Calculated properties

Ga3Bi3Te4Se2 (P-1)
functional: evGW@r2SCAN
calculated bandgap: 0.17 eV

RbHgScF6 (P312, #149), -2.4% [11-20] uniaxial strain
functional: HSE06
calculated bandgap: 5.41 eV

wolframite-type InNbO4
functional: PBEsol+DMFT
calculated bandgap: 4.58 eV

AgTlSe (Pnma, #62)
functional: HSE06
calculated bandgap: 1.18 eV

GaAsS3Se (P1, #1)
functional: M06-SX
calculated bandgap: 2.84 eV

AuBS2 (I-42d, #122)
functional: r2SCAN+D3(BJ)
calculated bandgap: 1.86 eV

NiAl3 (P-1, #2)
functional: HSE06
calculated bandgap: 0.00 eV
measured: NiAl3 (Pnma): band gap 0 eV (metallic, no gap)

B20 RuGe, biaxially strained by +0.75% in the (111) plane
functional: GGA-PBEsol
remark: doubtful: the gap is so narrow that the bands may be crossed or inverted
calculated bandgap: 0.12 eV
measured: unstrained RuGe (B20 cubic, P213): band gap 0.15 eV (ceramic, electrical resistivity)

InSn2 (I4/mmm, #139)
functional: optB86b-vdW
calculated bandgap: 0.00 eV

Ag3NiAl4 (P4/mmm, #123)
functional: TM
calculated bandgap: 0.00 eV

Na3H2F (Immm, #71)
functional: HSE06
calculated bandgap: 4.85 eV

MgY2O4 (Imma)
functional: r²SCAN
calculated bandgap: 4.23 eV

H4NI (P4/nmm, #129)
functional: DD-r2SCANH
calculated bandgap: 6.16 eV

SrPtSb (P-6m2)
functional: SCAN
calculated bandgap: 0.00 eV

Zr2N2Se (P-3m1, #164)
functional: B3PW91
calculated bandgap: 1.55 eV

ZrS2 (R-3m, #166), biaxially strained by +2% in the (0001) plane
functional: r2SCAN+D3(BJ)
calculated bandgap: 1.19 eV
measured: unstrained ZrS2 (P-3m1): band gap 1.82 eV

ReB2-type RuB2
functional: WC
calculated bandgap: 0.00 eV
measured: RuB2 (Pmmn): band gap 0 eV (a metal, no gap)

NiY2GeO6 (R-3, #148)
functional: RS-DDH
calculated bandgap: 4.98 eV

LaAgCdSb2 (P3m1, #156)
functional: LAK
calculated bandgap: 0.47 eV

Ca3SnF2 (Cmcm), +1.6% biaxial strain in the (001) plane
functional: r2SCAN+D3(BJ)
calculated bandgap: 1.37 eV

Ga2AlPAs2 (I-4m2, #119)
functional: HSE06
calculated bandgap: 2.15 eV

Hg2Cd2S3Se (P3m1, #156)
functional: evGW@r2SCAN
calculated bandgap: 0.77 eV

Be4Se3S (I4mm)
functional: r²SCAN
calculated bandgap: 3.40 eV

FePd2Cu (P4/mmm, #123), uniaxial [001] strain of +1.5%, laterally clamped
functional: GGA-PBEsol
calculated bandgap: 0.00 eV

CdZn4Te5 (P3m1), +2% biaxial strain in the (0001) plane, other dimensions held
functional: DD-RSH-CAM
calculated bandgap: 2.08 eV

Ni2SiO4 (Fd-3m), +1.6% biaxial strain in the (110) plane, other dimensions held
functional: TASK
calculated bandgap: 2.15 eV

Mg2Si2P3Sb (C2, #5), lattice fixed to that of Mg2Si2P3As
functional: HSE06
calculated bandgap: 1.44 eV

Ba2CoGe (Cm, #8)
functional: GGA-PBEsol
calculated bandgap: 0.00 eV

SiGe (P-6m2, #187), biaxially strained by +0.5% in the (0001) plane
functional: PBE0-1/3
calculated bandgap: 2.04 eV
measured: Si0.5Ge0.5 (alloy, amorphous): optical gap 1.43 eV (film, hydrogenated a-Si,Ge:H, about 50 at.% Ge, magnetron sputtered, Tauc plot)

Mg2SiO4 (Fd-3m), +1% biaxial strain in the (110) plane
functional: r2SCAN+D4
calculated bandgap: 5.81 eV
measured: unstrained Mg2SiO4 (Pnma): optical gap 8.4 eV (optical absorption and reflectivity)

LuHfN (P-6m2, #187)
functional: rMS-RPBEl
calculated bandgap: 0.00 eV

Pt4TeS3Se4 (Cm, #8)
functional: HSE06+D3(BJ)
remark: doubtful: it relaxed to a cell whose proportions differ from the given one's by over 8%
calculated bandgap: 0.00 eV